Calculated properties

Crystal, Space group, System, Functional, Result, lab value
Ac2GeCl2, P-3m1, -, DFT-PBE, volume 33 A^3/atom, -
Co5NiPt2, P4/mmm, "double counting: fixed, kelvin: 600", PBEsol+DMFT at 600 K with a fixed double counting, magnetic-ion PDOS normalized to the total DOS at the poorer DMFT gap edge (0 when the gap is absent or determined by a wide band) 0.0 %, -
CsAgAt2, Cmcm, -, r2SCAN+rVV10, ΔHf -0.9 eV/atom, -
nickel oxide, P63/mmc, -, DFT-HSE06, volume 9 A^3/atom, NiO (Fm-3m): volume 9.08 Å³/atom (diffraction)
molybdenum trifluoride, Fd-3m, -, r2SCAN+U, theoretical direct band gap 4.22 eV, -
TaMnBa2O6, I4/mmm, -, DFT-PBE, "maximum atomic magnetic moment μ_max 3.11 μB; spontaneous magnetization 0.00 T; lowest energy among non-FM spin configurations, referenced to FM -20.9 meV per magnetic atom", -
Tc2VO8, C2/m, -, DFT-HSE06, theoretical band-gap energy 0.8 eV, -
aluminum phosphide, Aem2, -, DFT-HSE06, theoretical direct band gap 3.23 eV; mass density 2.21 g/cm³; energy relative to the most stable decomposition products 93 meV per atom, "AlP (cubic, F-43m): density 2.4 g/cm³ (300 K); AlP (zincblende, F-43m): smallest direct gap 3.58 eV (300 K)"
ReVBr6, R3, -, r2SCAN+U+rVV10, theoretical band-gap energy 1.1 eV, -
LaSbO3, P21/c, -, DFT-r2SCAN, mass density 6.00 g/cm³; energy relative to the most stable decomposition products 101 meV per atom; cohesive energy 5.55 eV/atom, -
PdCs2O2, C2/m, no spin, r2SCAN+rVV10, ΔHf -1.1 eV/atom, -
Mg2Cu3O6, C2/m, -, DFT-r2SCAN, "maximum atomic magnetic moment μ_max 0.63 μB; spontaneous magnetization 0.00 T; lowest energy among non-FM spin configurations, referenced to FM -19.7 meV per magnetic atom", -
BaB2S4, Cc, start: r²SCAN, G₀W₀@r2SCAN, "G0W0-corrected r2SCAN minimum direct band gap 4.48 eV; energy difference between the lowest direct and fundamental quasiparticle gaps (G₀W₀, r²SCAN starting point) 0.09 eV", -
AgCrK4P2, Pmma, -, r2SCAN+rVV10, volume 28 A^3/atom, -
TiFeCoAl, F-43m, -, DFT-PBE, volume 12 A^3/atom, -
CaCo2P2, I4/mmm, no spin, DFT-PBE, ΔHf -0.8 eV/atom, -